Simulation summary

* ZnAlPS (R3m): PBEsol density 3.253 g/cm³, mean distance to the nearest neighbour 2.315 Å, lattice constant a 3.834 Å, lattice constant c 18.69 Å, mean distance from Al to its 4 nearest neighbours 2.332 Å
* ordered Hf0.5Zr0.5SeTe (#12), superlattice period 2 + 2: PBE+D3(BJ) density 7.078 g/cm³, mean distance to the nearest neighbour 2.733 Å, lattice constant a 14.19 Å, lattice constant b 3.819 Å, lattice constant c 13.13 Å, β of the conventional cell 115.8 °
* ordered MnSb0.5As0.5 (#164), superlattice period 4 + 4: PBEsol density 7.597 g/cm³, mean distance to the nearest neighbour 2.553 Å, lattice constant a 3.747 Å, lattice constant c 22.05 Å, mean distance from Sb to its 6 nearest neighbours 2.615 Å, mean distance from As to its 6 nearest neighbours 2.517 Å
* TiTaMo2 (#12): PBE density 10.61 g/cm³, mean distance to the nearest neighbour 2.725 Å, lattice constant a 5.654 Å, lattice constant b 8.821 Å, lattice constant c 2.830 Å, β of the conventional cell 111.1 °
* Zr2TaNbN4 (P21/m), 2 + 2 superlattice: r2SCAN density 9.406 g/cm³, mean distance to the nearest neighbour 2.222 Å, lattice constant a 5.331 Å, lattice constant b 3.069 Å, lattice constant c 11.05 Å, β of the conventional cell 90.22 °
* ordered Hg0.5Zn0.5Te0.25S0.25Se0.5 (#156), superlattice period 3 + 3: PBEsol density 6.774 g/cm³, mean distance to the nearest neighbour 2.493 Å, lattice constant a 4.173 Å, lattice constant c 41.43 Å, mean distance from S to its 4 nearest neighbours 2.495 Å, mean distance from Te to its 4 nearest neighbours 2.725 Å
* CoNiSi2Ge2 (#160), superlattice period 2 + 2: PBEsol density 6.436 g/cm³, mean distance to the nearest neighbour 2.314 Å, lattice constant a 3.863 Å, lattice constant c 19.11 Å, mean distance from Si to its 4 nearest neighbours 2.342 Å, mean distance from Ge to its 4 nearest neighbours 2.405 Å
* ThCr2Si2-type SrCo2P2: PBE density 5.339 g/cm³, mean distance to the nearest neighbour 2.411 Å, lattice constant a 3.789 Å, lattice constant c 11.59 Å, mean distance from P to its 4 nearest neighbours 2.213 Å [experiment: a = 3.794, c = 11.61 Å (diffraction)]
* ordered Rb0.5K0.5Cl (#123), superlattice period 1 + 1: PBE density 2.720 g/cm³, mean distance to the nearest neighbour 3.366 Å, lattice constant a 3.905 Å, lattice constant c 7.825 Å, mean distance from K to its 8 nearest neighbours 3.347 Å, mean distance from Rb to its 8 nearest neighbours 3.422 Å [experiment: Rb0.5K0.5Cl (alloy, rock salt, Fm-3m): density 2.434 g/cm³ (300 K, X-ray density)]
* MgCdSi2As2P2 (P-4), 2 + 2 superlattice: r2SCAN density 3.767 g/cm³, mean distance to the nearest neighbour 2.370 Å, lattice constant a 5.807 Å, lattice constant c 10.58 Å, mean distance from As to its 4 nearest neighbours 2.483 Å, mean distance from P to its 4 nearest neighbours 2.419 Å
* NiPtAg2Cu4 (#123), superlattice period 2 + 2: PBEsol density 11.57 g/cm³, mean distance to the nearest neighbour 2.552 Å, lattice constant a 4.264 Å, lattice constant c 11.42 Å, mean distance from Pt to its 14 nearest neighbours 2.762 Å, mean distance from Ni to its 14 nearest neighbours 2.709 Å
* Na2O (#224): r2SCAN density 1.660 g/cm³, mean distance to the nearest neighbour 2.159 Å, lattice constant a 4.987 Å, mean distance from Na to its 2 nearest neighbours 2.159 Å [experiment: Na2O (Fm-3m): density 2.395 g/cm³]
* ordered Zr2CSe0.5S0.5 (#164), superlattice period 2 + 2: r2SCAN density 6.485 g/cm³, mean distance to the nearest neighbour 2.437 Å, lattice constant a 3.453 Å, lattice constant c 24.79 Å
* HfBiZn (Pmmn), 2 + 2 superlattice: r2SCAN density 10.19 g/cm³, mean distance to the nearest neighbour 2.943 Å, lattice constant a 3.241 Å, lattice constant b 10.03 Å, lattice constant c 9.081 Å, mean distance from Bi to its 4 nearest neighbours 3.111 Å
* TaNbSi2C4 (P3m1), 1 + 1 superlattice: PBEsol density 6.459 g/cm³, mean distance to the nearest neighbour 1.954 Å, lattice constant a 3.187 Å, lattice constant c 11.05 Å, mean distance from Nb to its 4 nearest neighbours 2.074 Å, mean distance from Ta to its 4 nearest neighbours 2.065 Å
* Sr2ZrTiO6 (Pmm2): r2SCAN density 5.133 g/cm³, mean distance to the nearest neighbour 2.087 Å, lattice constant a 4.035 Å, lattice constant b 7.983 Å, lattice constant c 4.122 Å, mean distance from Sr to its 12 nearest neighbours 2.871 Å